PBE predicts that TaNbN2 (space group P321) (-1.5% uniaxial strain along [1-100]) has a DOS near EF (about ±0.4 eV) of 0.116 states/eV per atom. r2SCAN+rVV10 gives PtRu3 (space group Pmm2) a DOS near EF (about ±0.2 eV) of 1.022 states/eV per atom and an average Fermi velocity of 4.081 10⁵ m/s. PBEsol+SOC gives VTaC2 (space group P-6m2) (at 3 GPa) a D(EF) of 0.407 states/eV per atom and an average Fermi velocity of 4.403 10⁵ m/s. LDA gives WNbS2Se2 (space group P3m1) a DOS near EF (about ±0.4 eV) of 0.426 states/eV per atom. PET-OMat-S (machine-learned potential) gives Al3Ga3AsP5 (space group P1) a mean atomic volume of 21.3 Å^3/atom. LDA gives Ga5PAs4 (space group I-4) a calculated minimum direct band gap of 0.783 eV. Measurements on Ga5PAs4 (alloy, F-43m) find a band gap of 1.62 eV (300 K). PBEsol gives ordered Ga0.5Al0.5P (space group P-4m2) a lowest zone-centre optic mode frequency (negative when imaginary) of 116.6 1/cm and a mean clamped-ion dielectric constant of 9.458. LDA gives ordered Sn0.5Ge0.5S (space group Pmn21) (at 2 GPa) a lowest zone-centre optic mode frequency (negative when imaginary) of 54.77 1/cm. PBE predicts that high-temperature clinoenstatite (MgSiO3) (space group C2/c) (+1% uniaxial strain along [100]) has a lattice parameter along the a axis of 10.29 Å, a length of lattice vector b of 8.805 Å, a lattice parameter c of 5.372 Å, a D_calc of 2.982 g/cm^3, a ⟨dNN⟩ of 1.711 Å and a distance from oxygen to the closest atom in its first coordination shell of 1.609 Å. In experiments on unstrained MgSiO3 (phase not stated), the density is 3.192 g/cm³ (298 K). PBE+D3(BJ) predicts that ordered P2S1.5Se1.5 (space group Cm) (-2.4% biaxial strain in the (001) plane) has a maximum first-shell bond length around selenium of 2.578 Å and a strain along the (001) plane normal of 1.161 %. PW91 predicts that GaBP2 (space group P3m1) has a mean atomic volume of 16.3 Å^3/atom. rigid-ion Morse (force field) predicts that ordered Zn2Ge0.5Si0.5O4 (space group I-4) (+1.5% uniaxial strain along [001]) has a strain energy Es of 0.511 meV per atom and an axial stress under uniaxial loading (tensile positive) of 0.936 GPa. PET-OMat-S (machine-learned potential) gives CdMn5Se (space group P4/mmm) (-0.8% biaxial strain in the (001) plane) a mean atomic volume of 15.9 Å^3/atom. MACE-MPA-0 (machine-learned potential) gives Zn3CTe (space group Pmmm) a lowest zone-centre optic mode frequency (negative when imaginary) of 35.53 1/cm. GLLB-SC gives GeSi3O8 (space group C2) (-0.5% biaxial strain in the (001) plane) a conduction-band effective mass of 0.72 m₀. LDA gives ordered CdI1.5Cl0.5 (space group R-3m) a conduction-band effective mass of 0.43 m₀.